chalcopyrite CdSiAs2 by r2SCAN -> average volume per atom 24 Å³ per atom
Zr3Sb in No. 223 by r2SCAN+rVV10 -> average volume per atom 22 Å³ per atom
Fe5Yb3O12 garnet by r2SCAN -> average volume per atom 12 Å³ per atom
Mn15VSr8Sb16 in No. 8 by r2SCAN+rVV10 -> average volume per atom 28 Å³ per atom
VN in No. 139 by r2SCANh -> average volume per atom 9 Å³ per atom; vs experiment: VN (Fm-3m): volume = 8.77 Å³/atom (diffraction)
Ag3La2Ca3SbF18 in No. 143 by r2SCAN -> average volume per atom 14 Å³ per atom
Ga3O3N in No. 166 by r2SCAN -> average volume per atom 10 Å³ per atom
CaSb2F12 in No. 2 by HSE06+D3 -> average volume per atom 15 Å³ per atom